Simulation summary

[r²SCAN] (110)-oriented inverse Heusler RuMn2Si surface, slab thickness = 4.0 Å: magnetization M = 2.00 μB/atom
[PBE+D3(BJ)] monoclinic Sn3HfSe8 [P2/m, #10]: enthalpy of formation = -0.58 eV/atom
[PBEsol] KI [Immm], Se substituting for I, under -2.25% of biaxial strain in the (110) plane, 1 in 16: total spin magnetic moment of the cell = 1 μ_B
[PBE] CoCuGe2 [Pmn21]: enthalpy of formation = -0.05 eV/atom
[PBE] GaS, neutral vacancy on the Ga sublattice (VGa) in a sheet, simulation box of 36 atoms: calculated largest energy gap near the Fermi level = 2.028 eV, calculated HOMO-LUMO energy gap ΔEHL = 0.125 eV
[r²SCAN] MgSbS3, sheet: ionisation energy = 6.63 eV
[HSE06@PBE] orthorhombic SnSi2Ge3 [Imm2, #44]: calculated lowest direct bandgap = 1.160 eV
[r²SCAN] (110)-oriented GaAs surface, slab thickness = 22.0 Å: ionisation energy = 5.14 eV; vs experiment: ionisation energy = 5.47 eV ((110) face)